crystal & space group & case & theory & remark & atomic volume [A^3/atom] & measured \\
\hline
Mg$_{4}$O$_{7}$Zn$_{3}$ & R-3m & pressure: 2 GPa & rigid-ion Morse (force field) & - & 9.2 & - \\
I$_{4}$MgV & P2/m & - & vdW-DF-cx & - & 31.8 & - \\
SrTe$_{3}$Zn$_{2}$ & P-3m1 & - & PBEsol & - & 26.8 & - \\
4H-Ge & - & - & r2SCAN & - & 22.8 & Ge (Fd-3m): volume 22.64 Å³/atom (298 K, diffraction) \\
Au$_{2}$LaPt & C2/c & under uniaxial strain of +0.8% in the [100] direction & r2SCAN & - & 21.7 & - \\
Ca$_{3}$NP$_{2}$Y & Immm & under uniaxial strain of -1.5% in the [001] direction & PET-OMat-S+D3(BJ) (machine-learned potential) & - & 21.4 & - \\
Zr2Ti2Ge3 & C2/m & - & PET-OMAD-S (machine-learned potential) & - & 19.7 & - \\
CsCl-type AlFe & - & +0.8% biaxial strain parallel to (111) & PBEsol & - & 11.7 & unstrained AlFe (Pm-3m): volume 12.32 Å³/atom (diffraction) \\
CdN$_{2}$Ti & I-42d & - & PBEsol & - & 13.7 & - \\
AlLa$_{2}$NiO$_{6}$ & R-3 & NSP calculation & PBEsol & - & 10.9 & - \\
cubic CaO$_{3}$Si perovskite & - & -2.25% biaxial strain parallel to (001) & HSE06 & - & 8.9 & unstrained CaO3Si (P-1): volume 12.18 Å³/atom (diffraction) \\
β-CdO$_{4}$U & - & - & PET-MAD-S 1.6 (machine-learned potential) & - & 14.2 & volume 14.09 Å³/atom (diffraction) \\
Ag$_{2}$Au$_{8}$GaIn & C2/m & ordered Immm structure & PBEsol & - & 17.1 & - \\
Fe2Co2Pd4As3P & Fmm2 & - & PET-OMat-S (machine-learned potential) & - & 13.8 & - \\
PdSn$_{2}$Sr & Cmcm & - & HSE06 & - & 26.1 & - \\
As$_{4}$CaLaNi$_{4}$ & P4/mmm & - & r2SCAN & - & 16.9 & - \\
Cu3In2Sn3 & R-3m & - & LDA & - & 19.5 & - \\
GeMnO$_{3}$ & R32 & - & SevenNet-l3i5 (machine-learned potential) & not the ground state & 10.8 & GeMnO3 (Pbca): volume 12.20 Å³/atom (diffraction) \\
delafossite CoO$_{2}$Pd & - & - & PBEsol+U & - & 10.1 & - \\
FeGe$_{2}$Nb & Pmmn & spin-parallel state & rev-vdW-DF2 & - & 15.2 & - \\
ZnCdHg4S2Se4 & Cm & - & Stillinger-Weber (force field) & - & 26.1 & - \\
MgC2 & P42/mnm & - & PET-MAD-S 1.6 (machine-learned potential) & - & 12.9 & - \\
Ag$_{2}$In$_{2}$S$_{3}$Te & C2 & - & r2SCAN & - & 26.7 & - \\
AlCo$_{5}$IrMo & Amm2 & - & PBEsol & - & 11.5 & - \\
PdRhV$_{6}$ & Pm-3 & - & PBEsol & - & 13.3 & - \\
AlAsIn$_{3}$P$_{2}$Sb & Ima2 & - & r2SCAN & - & 27.1 & - \\
HfTa2Te6 & C2/m & at 1 GPa & r2SCAN+D3(BJ) & - & 27.2 & - \\
C$_{2}$SiTa & R3m & - & rev-vdW-DF2 & - & 12.7 & - \\
La$_{2}$NiSb & Pnma & - & PET-OMat-S (machine-learned potential) & - & 27.9 & - \\
Cr$_{3}$S$_{4}$ & R-3 & pressure: 4 GPa & PBEsol & - & 14.8 & Cr3S4 (C2/m) at ambient pressure: volume 15.71 Å³/atom (diffraction) \\
InAl2PSb2 & Cm & - & PET-OMat-S (machine-learned potential) & - & 28.5 & - \\
CrV$_{4}$ & R-3m & under uniaxial strain of -1% in the [0001] direction & MACE-MPA-0 (machine-learned potential) & - & 12.9 & - \\